Computed values

[DFT (PBEsol)] eta-Zr4Pd2O: shear modulus μ = 38 GPa, Young modulus = 107 GPa
[strained cells' levels (r²SCAN, without spin-orbit coupling)] Pb2UO2(PO4)2 [P-1, #2]: conduction-band deformation potential = 1.4 eV
[hybrid DFT (HSE06)] BeAsP [Pna21, #33]: volume per atom = 18 A^3/atom
[rev-vdW-DF2] ordered Ag4Br0.5Cl0.5 [P4/nmm, #129]: volume per atom = 20 A^3/atom
[HSE06 with spin-orbit coupling where it matters, at 300 K] WAs2Te2 [R3m, #160]: hole density-of-states effective mass (HSE06) = 1.32 mₑ
[hybrid DFT (HSE06)] Ca2ScIn2GaO8 [P21/m, #11]: calculated minimum direct energy gap = 4.56 eV, crystallographic density D_x = 5.58 g/cc
[r²SCAN+rVV10] K4Sr28Sn11Bi28 [P23], temperature: 100: r2SCAN-BTE phonon thermal conductivity at 100 K, maximised over all directions = 0.61 W/(m K), mean κ_lat at 100 K with no phonon–isotope scattering (r2SCAN phonon BTE) = 0.61 W/(m K), proportion of heat-carrying phonon scattering due to four-phonon interactions in an r2SCAN BTE calculation at 100 K = 2.6 %, phonon mean free path at which the normalized cumulative κ_L reaches 0.5 (BTE with r2SCAN, T = 100 K) = 71.8 nm, lattice thermal conductivity along the a axis at 100 K from the Boltzmann transport equation with r2SCAN = 0.61 W/(m K), κ_L along b at 100 K (r2SCAN, phonon BTE) = 0.61 W/(m K)
[DFT (r2SCAN)] BaMgF4 [Cmc21, #36]: formation energy per atom = -4.0 eV atom⁻¹
[DFT (PBEsol)] Sc3S4 [Cmmm, #65], wavelength: 1064, thickness: 10: plasma energy (minimum over polarisation directions) = 3.52 eV, E_p,mid/E_p,max of the three principal plasma energies = 0.97, spectral width of the transparent region above the lowest plasmon frequency = 0.86 eV, spectral reflectance at 1064 nm = 51 %, localized surface plasmon resonance quality factor −ε_1/ε_2 at 1064 nm = 1.42, lightness index L* = 59
[DFT (r2SCAN)] ordered K0.5Na0.5Au2 [F-43m, #216]: plasma energy (minimum over polarisation directions) = 5.30 eV, E_p,mid/E_p,max of the three principal plasma energies = 1, α_sol (flat surface) = 34 %, light transmittance τ_v of a layer of thickness 10 nm under daylight illumination = 59 %, localized surface plasmon resonance quality factor −ε_1/ε_2 at 633 nm = 1.98, spectral reflectance at 633 nm = 78 %
[DFT (r2SCAN)] double perovskite LiSm2IrO6: phonon mean free path at which the normalized cumulative κ_L reaches 0.5 (BTE with r2SCAN, T = 300 K) = 35.9 nm, proportion of heat-carrying phonon scattering due to four-phonon interactions in an r2SCAN BTE calculation at 300 K = 4.7 %
[rev-vdW-DF2] HgI2Cl [P1]: crystallographic density D_x = 5.59 g/cc, energy relative to competing phases = 26 meV atom⁻¹
[DFT (r2SCAN)] LiHg2InTe4 [I-4, #82]: formation energy per atom = -0.5 eV atom⁻¹
[DFT (r2SCAN)] β-FeB [Pnma, #62]: magnetic moment = 0.0 Bohr magnetons per atom [observed: net moment = 0.55 μB/atom (from magnetic isotherms, on a polycrystal)]
[DFT (r2SCAN)] BaGaBi [P3m1, #156]: incompressibility = 35 GPa
[hybrid DFT (HSE06)] HfB2O5 [P21, #4], temperature: 300: κ_L along the highest-κ_L direction (BTE, HSE06, 300 K) = 17.39 W/(m K), average lattice thermal conductivity without isotope scattering at 300 K from the Boltzmann transport equation using HSE06 = 14.81 W/(m K), 4-phonon scattering normalised by total scattering for heat-transporting modes at 300 K (phonon Boltzmann equation, HSE06 hybrid DFT) = 2.7 %, phonon mean free path at which the normalized cumulative κ_L reaches 0.5 (BTE with HSE06, T = 300 K) = 126.8 nm, κ_ph(300 K) along a from HSE06 Boltzmann transport calculations = 15.84 W/(m K), BTE-calculated LTC along the b axis at 300 K using HSE06 = 16.73 W/(m K)